According to r2SCAN + spin-orbit coupling, europium fluorochloride (EuClF) (P4/nmm) has a magnetocrystalline anisotropy constant of 0.69 MJ/m³ and a magnetocrystalline anisotropy energy of 0.25 meV per magnetic atom.
According to r2SCAN + spin-orbit coupling, Mn2ScSiC (Cmcm) has a magnetocrystalline anisotropy constant of 0.0045 MJ/m³ and a magnetocrystalline anisotropy energy of 0.0009 meV per magnetic atom.
At the r2SCAN + spin-orbit coupling level, Ga3IrCo2 (P4/mmm) shows a magnetocrystalline anisotropy constant of 0.46 MJ/m³ and a magnetocrystalline anisotropy energy of 0.11 meV per magnetic atom.
At the r2SCAN + spin-orbit coupling level, ordered CoGa0.25Al0.75 (Pmmm) shows a magnetocrystalline anisotropy constant of 0.13 MJ/m³ and a magnetocrystalline anisotropy energy of 0.018 meV per magnetic atom.
According to r2SCAN + spin-orbit coupling, CoFeTi2 (P4/mmm) has a magnetocrystalline anisotropy constant of -0.025 MJ/m³ and a magnetocrystalline anisotropy energy of -0.0042 meV per magnetic atom.
At the r2SCAN + spin-orbit coupling level, Mn2CoInC (P4/mmm) shows a magnetocrystalline anisotropy constant of -0.51 MJ/m³ and a magnetocrystalline anisotropy energy of -0.068 meV per magnetic atom.
According to r2SCAN + spin-orbit coupling, HfCoRu2C (P4/mmm) has a magnetocrystalline anisotropy constant of 0.23 MJ/m³, a magnetocrystalline anisotropy energy of 0.090 meV per magnetic atom, an anisotropy field of 2.7 T, a magnetic hardness parameter √(K/(μ₀M_s²)) of 2.49 and a theoretical limit of the magnetic energy product (BH)_max of 9 kJ/m³.
According to r2SCAN + spin-orbit coupling, AlNiPd2 (Fmmm) has a magnetocrystalline anisotropy constant of 0.11 MJ/m³ and a magnetocrystalline anisotropy energy of 0.036 meV per magnetic atom.
At the r2SCAN + spin-orbit coupling level, Cr2W3 (P4/mmm) shows a magnetocrystalline anisotropy constant of 0.38 MJ/m³ and a magnetocrystalline anisotropy energy of 0.085 meV per magnetic atom.
According to r2SCAN + spin-orbit coupling, Co5Ni2Rh (Pmmn) has a magnetocrystalline anisotropy constant of 0.26 MJ/m³, a magnetocrystalline anisotropy energy of 0.021 meV per magnetic atom, an anisotropy field of 0.43 T, a magnetic hardness parameter √(K/(μ₀M_s²)) of 0.38 and a theoretical limit of the magnetic energy product (BH)_max of 374 kJ/m³.
At the r2SCAN + spin-orbit coupling level, Fr2LiCrF6 (P-3m1) shows a magnetocrystalline anisotropy constant of -0.030 MJ/m³ and a magnetocrystalline anisotropy energy of -0.034 meV per magnetic atom.
At the r2SCAN + spin-orbit coupling level, VCr3Pt12 (P4/mmm) shows a magnetocrystalline anisotropy constant of -0.23 MJ/m³ and a magnetocrystalline anisotropy energy of -0.084 meV per magnetic atom.
At the r2SCAN + spin-orbit coupling level, RuCoCr2 (Pmmm) shows a magnetocrystalline anisotropy constant of 1.45 MJ/m³, a magnetocrystalline anisotropy energy of 0.15 meV per magnetic atom, an anisotropy field of 5.5 T, a magnetic hardness parameter √(K/(μ₀M_s²)) of 2.02 and a theoretical limit of the magnetic energy product (BH)_max of 89 kJ/m³.
At the r2SCAN + spin-orbit coupling level, Ti5CoSb3 (P63/mcm) shows a magnetocrystalline anisotropy constant of 0.0032 MJ/m³ and a magnetocrystalline anisotropy energy of 0.0031 meV per magnetic atom.
At the r2SCAN + spin-orbit coupling level, VNiTe (P-3m1) shows a magnetocrystalline anisotropy constant of 0.027 MJ/m³ and a magnetocrystalline anisotropy energy of 0.0092 meV per magnetic atom.
According to r2SCAN + spin-orbit coupling, B27 iron monoboride has a magnetocrystalline anisotropy constant of 0.33 MJ/m³ and a magnetocrystalline anisotropy energy of 0.034 meV per magnetic atom. When it is measured, the magnetic anisotropy constant is 0.4 MJ/m³ (an effective constant for the orthorhombic crystal, at room temperature).